First-principles data

Calculations on Mg₂CdHf [P4/mmm] with PBEsol yield a V/N of 20.4 Å^3/atom.

With PBEsol, we obtain for Pt₃V [Pm3̄m] a V/N of 14.5 Å^3/atom. In the lab, it shows a volume of 14.59 Å³/atom (diffraction).

Calculations on Ga₂Mn₂Sc₂C [C2/m] with PBEsol yield a V/N of 14.1 Å^3/atom.

Calculations on Hf₃S [P6₃22] with SevenNet-0 (machine-learned potential) (remark: doubtful: it relaxed to a cell whose proportions differ from the given one's by over 8%) yield a V/N of 20.6 Å^3/atom.

Calculations on IrCuMo₄WTa [Pmm2] (+2% biaxial strain in the (010) plane) with PBEsol yield a V/N of 15.5 Å^3/atom.

With MACE-MPA-0 (machine-learned potential), we obtain for Ag₂BeSiTe₃S [P1] a V/N of 26.2 Å^3/atom.

With r²SCAN+rVV10, we obtain for NaF2H [R-3m] a V/N of 11.2 Å^3/atom. As measured, it has a volume of 11.98 Å³/atom (diffraction).

With PET-OMat-S (machine-learned potential), we obtain for La₅PSb₄ [I4/mmm] a V/N of 33.7 Å^3/atom.

Calculations on Ge₇C [Pm] with r2SCAN yield a V/N of 19.8 Å^3/atom.

Calculations on CuMnV₁₀Si₄ [I4̄2m] with BEEF-vdW yield a V/N of 12.7 Å^3/atom.

Calculations on PdPt6 [R-3m] with PET-OMat-S (machine-learned potential) yield a V/N of 15.7 Å^3/atom.

With r2SCAN, we obtain for Cu₃Pt₅ [R3̄m] a V/N of 14.1 Å^3/atom.

Calculations on Ti6C3S2 [C2/m] (-1% biaxial strain in the (100) plane) with r2SCAN yield a V/N of 13.0 Å^3/atom.

With MACE-MPA-0 (machine-learned potential), we obtain for Li2YAsO4 [P2/m] a V/N of 11.7 Å^3/atom.

Calculations on Ga₃AgPtPd₃La₂ [Cm] with r2SCAN (remark: doubtful: it relaxed to a cell whose proportions differ from the given one's by over 8%) yield a V/N of 19.9 Å^3/atom.

With LDA, we obtain for AuNi [Pm3̄m] a V/N of 13.2 Å^3/atom.